hybrid DFT (HSE06) predicts that Cl incorporated on the O sublattice (Cl_O) (site 1 of 4) in HfMgO7Ti2 (C2) (1 of 21 replaced) has a lattice constant a of 6.364 Å, a lattice constant b of 8.892 Å, a lattice constant c of 5.235 Å, a mean distance from the doped site to its 3 nearest neighbours of 2.497 Å and a change in volume per atom of 2.115 %. hybrid DFT (HSE06) gives GaRu2W(110) surface (P4/mmm) (slab thickness = 4.2 Å) (remark: doubtful: it includes the strain energy of another functional's geometry) a surface energy of 2.41 J/m². evGW@r2SCAN predicts that Cl incorporated on the F sublattice (Cl_F) (site 4 of 6) in Bi2F12Mg (P-1) (1 of 24 replaced) has a calculated gap between filled and empty levels of 6.178 eV. DFT (r2SCAN) gives Ag3Pt(100) surface (I4/mmm) (slab thickness = 6.1 Å) a surface energy of 1.27 J/m². SCAN+rVV10 predicts that a neutral Sc vacancy (site 1 of 2) in ScAlN2 (R3m) (32-atom cell) has a net spin moment of the cell of 3.001 μB and a largest spin moment on one atom of 0.562 μB. DFT (LDA) predicts that Mn incorporated on the Ir sublattice (Mn_Ir) (11-fold site) in Ir3Si2 (P-3m1) (1 of 18 replaced) (remark: doubtful: it includes the strain energy of another functional's geometry) has a substitution energy of 1.38 eV. DFT (PBEsol) gives MnNi6Pt5(010) surface (Cmmm) (slab thickness = 11.2 Å) a net magnetic moment of 0.70 μB per atom. In the lab, CuGaO2 (Pna21) shows a band gap of 1.47 eV (powder, diffuse reflectance absorption edge). hybrid DFT (HSE06) predicts that β-copper gallium oxide has a calculated widest gap near the Fermi level of 1.344 eV and a calculated gap between filled and empty levels of 1.344 eV.